First-principles data

crystal, symmetry, system, functional, remark, result, lab value
Pb₄Hg₃InNa₈, "P-6m2, hexagonal", ε_biax = -1.5% in the (0001) plane, PET-MAD-S 1.6 (machine-learned potential), -, volume 28.5 A^3/atom, -
PdNiSi₂, "P2₁/m, monoclinic", -, PBE, -, density 6.711 g cm⁻³; mean nearest-neighbour distance 2.352 Å; a 5.419 Å; unit-cell edge length b 3.403 Å; cell parameter along the c axis 5.939 Å; lattice parameter β (conventional cell) 90.47 degrees, -
Cd2HgSe3, I-4m2, on the lattice of Cd2HgS3, PBEsol, -, mean nearest-neighbour distance 2.530 Å; avg. NN distance at the Se site (4 neighbors) 2.534 Å, -
Ga₅PAs₄, "R3m, rhombohedral", "under biaxial strain of +1.5% in the (0001) plane, other dimensions fixed", r²SCAN, -, electron effective mass m* 0.06 mₑ, -
NiPtSi₂, "Pmc2₁, orthorhombic", ε_biax = -0.75% in the (001) plane, PBE, -, N(EF) 0.235 states/eV per atom; ΔE vs. the undeformed cell 1.433 meV per atom; average in-plane stress (tensile positive) -2.264 GPa, -
beta-Li₃AsO₄, -, ε_biax = +1% in the (001) plane, HSE06@PBE, -, computed Eg (direct) 6.139 eV, -
tetragonal SrC₂, -, +1.5% axial strain in the [110] direction, PBE, -, average lateral strain -0.202 %, -
MgSnZn2O4, P3m1, -, PBE, -, density 5.058 g cm⁻³; mean nearest-neighbour distance 2.037 Å; a 3.351 Å; cell parameter along the c axis 11.40 Å; avg. NN distance at the Sn site (4 neighbors) 2.359 Å, -
SnC7, P-43m, -, GFN1-xTB (tight binding), -, direction-averaged hole mass mh (harmonic mean) 0.567 mₑ; arithmetic mean of the Voigt and Reuss shear moduli 184.3 GPa; isotropic Young's modulus in the Voigt–Reuss–Hill (VRH) scheme 471.8 GPa; C11 530.2 GPa; C12 269.9 GPa, -
GaLaO₃, "I4/mcm, tetragonal", -, MACE-MPA-0 (machine-learned potential), -, total energy with respect to the R-3c structure 9.49 meV per atom, -
2H-SiGe, -, "under biaxial strain of -2.4% in the (0001) plane, other dimensions fixed", PBE, without LO-TO splitting, highest optical phonon frequency at Γ 420 cm-1, "Si0.5Ge0.5 (diamond-type random alloy, Fd-3m): highest zone-centre phonon = 490 cm⁻¹ (film, 300 K, Raman scattering)"
Sn₂AuCo, "P-3m1, trigonal", -, PBEsol, -, volume 18.9 A^3/atom, -